First-principles data

When Ni substituting for Rh in Ca2Rh3As [R-3m] (1 in 12) is calculated with DFT (PBEsol), the DOS within ~0.4 eV of EF is 0.535 states/eV per atom.

When the (100) surface of WPd2 [Immm] (4.1 Å film) is calculated with DFT (PBEsol), the surface energy per unit area is 2.7 J m⁻².

When Al on the Sn site in Ag2MnSnS4 [I-42m] (1 in 4) is calculated with PET-OMat-S (machine-learned potential), the substitution energy is -1.5 eV.

When the neutral Zr self-interstitial in LiZrMn2Se6 [P-3m1] (30-atom cell) is calculated with DFT (PBEsol), the DOS within ~0.4 eV of EF is 0.461 states/eV per atom, the spin polarisation in the vicinity of the Fermi level is 36.76 %, the total spin magnetic moment of the cell is 23.74 μB and the maximum local spin moment is 4.270 μB.

We ran DFT (PBEsol) on In2Ga2P3As (11-20) [P3m1] (4.0 Å film) and found that its surface energy per unit area is 0.5 J m⁻².

We ran r2SCAN meta-GGA on neutral H in an interstitial position in Sc6ZnBi2 [P-62m] (27-atom cell, from the pure elements) and found that its formation energy is -1.0 eV.

When Fe substituting for Al (site 1 of 3) in Pt2NiAl3 [P-4m2] (1 in 12) is calculated with HSE03 (remark: doubtful: the cell isn't fully relaxed), the DOS within ~0.4 eV of EF is 0.382 states/eV per atom, the spin polarisation in the vicinity of the Fermi level is -12.61 %, the total spin magnetic moment of the cell is 7.739 μB and the maximum local spin moment is 3.590 μB.

When ZrPdAs [P63/mmc] is calculated with r2SCAN meta-GGA, the cell parameter a is 4.178 Å and the length of lattice vector c is 14.24 Å.

We ran DFT-LDA on L12 ScRh3 (3 1 1) (7.0 Å film) and found that its work function φ is 4.1 eV.

We ran PET-OMat-S (machine-learned potential) on P substituting for N (3-fold site) in BaHf3N4 [P63/mmc] (1 in 24) and found that its substitution energy is 2.2 eV.

When Ti6IrPd [Pm-3] is calculated with HSE12s, the DOS within ~0.4 eV of EF is 1.015 states/eV per atom.

We ran r2SCAN meta-GGA on In substituting for Zn in Ba3Sr3AgZn2 [P31m] (1 in 6) and found that its substitution energy is -1.0 eV.

We ran MS1 on Fe substituting for Ge in post-perovskite MgGeO3 [Cmcm] (25% Fe) and found that its total spin magnetic moment of the cell is 2 μB and its maximum local spin moment is 1.703 μB.

We ran r2SCAN meta-GGA on ScHfCoZn (1 1 0) [P4mm] (9.0 Å film) and found that its DOS within ~0.2 eV of EF is 0.635 states/eV per atom, its spin polarisation in the vicinity of the Fermi level is 6.60 % and its maximum local spin moment is 1.450 μB.

We ran r2SCAN meta-GGA on neutral antisite Ir on the Al sublattice in CaIrAl4Si2 [P4/mmm] (32-atom cell) and found that its DOS within ~0.4 eV of EF is 0.253 states/eV per atom.

When Cl on the O site (site 1 of 3) in La4Ni3O8 (La438) [Fmmm] (1 in 16) is calculated with PBEsol+DMFT, the maximum dynamically screened moment of a d shell in the paramagnetic state is 0.649 μB and the largest instantaneous d-shell moment m_inst is 1.050 μB.

We ran DFT (PBEsol) on a neutral Te-on-Se antisite (site 4 of 4) in Pb6SSe4Te [P1] (36-atom cell) and found that its average outward displacement of the defect's nearest neighbors is 0.092 Å and its largest displacement of a host atom is 0.127 Å.

We ran AM05 on Hf on the Y site in YCuSe2 [P21/c] (1 in 8) (remark: doubtful: it includes the strain energy of another functional's geometry) and found that its substitution energy is 2.5 eV.

We ran SevenNet-0 (machine-learned potential) on IrAg2Zn8 (0 0 1) [Immm] (5.7 Å film) and found that its surface energy per unit area is 0.8 J m⁻².

When Fe3Co3Pt2Ni2 (1 1 0) [P4mm] (5.9 Å film) is calculated with r2SCAN meta-GGA, the DOS within ~0.2 eV of EF is 0.667 states/eV per atom, the spin polarisation in the vicinity of the Fermi level is -65.96 % and the maximum local spin moment is 3.229 μB.

When Ag on the Mg site in orthorhombic magnesium germanium nitride [Pna21] (1 in 8) is calculated with HSE06 hybrid DFT, the calculated max. energy gap near EF is 2.179 eV, the calculated occupied-unoccupied gap is 0.922 eV, the total spin magnetic moment of the cell is 1 μB and the maximum local spin moment is 0.300 μB. When MgGeN2 (Pna21) is measured, the band gap is 4.28 eV (film, optical transmittance).

When Cu on the Ti site (site 2 of 2) in D024 TiPt3 (1 in 8) is calculated with r2SCAN meta-GGA, the cell parameter a is 5.539 Å, the length of lattice vector c is 9.023 Å, the ⟨dNN⟩ (dopant site, 12-fold coordination) is 2.774 Å and the change in cell volume per atom is -0.605 %.

We ran r2SCAN meta-GGA on neutral antisite Y on the Ta sublattice in YTaO4 (yttrium tantalate) [Pmn21] (24-atom cell, from the pure elements) and found that its formation energy is 1.9 eV.

We ran rVV10 on an atomically thin sheet of Mn2CoO6 [C2/m] (1 layer) (remark: not the ground state) and found that its DOS within ~0.2 eV of EF is 0.523 states/eV per atom, its spin polarisation in the vicinity of the Fermi level is -27.36 % and its maximum local spin moment is 2.549 μB.